Simulation summary

crystal & symmetry & system & functional & result & measured \\
\hline
BeMn2 & I4/mcm & double counting: fixed, bands: pbesol, kelvin: 600 & PBEsol+DMFT at 600 K with a fixed double counting & magnetic ions' share of the states at the poorer edge of the gap by DMFT, taken as 0 if there is no gap or a wide band sets it 0.00 % & - \\
Tl2Pd5NiH2 & P4/mmm & - & GGA-PBEsol & energy of formation -0.24 eV per atom & - \\
HgCu3S8 & R-3 & - & r2SCAN+rVV10 & energy of formation -0.16 eV per atom & - \\
Zr4N5 & C2/m & - & r²SCAN & calculated band gap 0.00 eV & - \\
YSi5 & P-1 & - & r²SCAN & net moment 0.00 μB per atom & - \\
InFeBiTe4 & P4/nmm & - & r2SCAN+rVV10 & largest atomic moment 3.17 μB; magnetisation 0.00 T; size of the spin polarisation at Fermi level 0.00 %; lead of parallel spins over the best other order -196 meV per magnetic atom & - \\
SiO & C2 & - & r²SCAN & volume 14.9 Å³ per atom & - \\
Mg3MoN4 & P1 & - & DD-RSH-CAM with spin-orbit coupling & calculated excess of the least direct gap over the band gap by DD-RSH-CAM 0.15 eV & - \\
TcTiO4 & Cmmm & - & r²SCAN & energy of formation -2.48 eV per atom & - \\
rock-salt ScN & Fm-3m & - & derived from r2SCAN and from the RPA on formation and cohesion (on r2SCAN's orbitals) & disagreement between the RPA's formation energy and the functional's 0.08 eV per atom & - \\
TiMo2Fe2Ru4Zn2Sb & I4/mmm & double counting: fixed, bands: pbesol, kelvin: 600 & PBEsol+DMFT at 600 K with a fixed double counting & magnetic ions' share of the states at the poorer edge of the gap by DMFT, taken as 0 if there is no gap or a wide band sets it 0.00 % & - \\
Cs2Fe2HfO11P2 & R3 & - & HSE & net moment 0.00 μB per atom & - \\
V2SiSe5 & P2_1/m & - & r²SCAN & net moment 0.50 μB per atom & - \\
α-FeLiPO4 & - & - & HSE & energy of formation -2.27 eV per atom & formation enthalpy -1616 kJ/mol (high-temperature drop calorimetry) \\
Ba3MnIr3O14 & Cm & - & r²SCAN & volume 13.4 Å³ per atom & - \\
RhBi2 & P21/c & - & r2SCAN+rVV10 & shear modulus 46 GPa; Young's modulus 120 GPa & - \\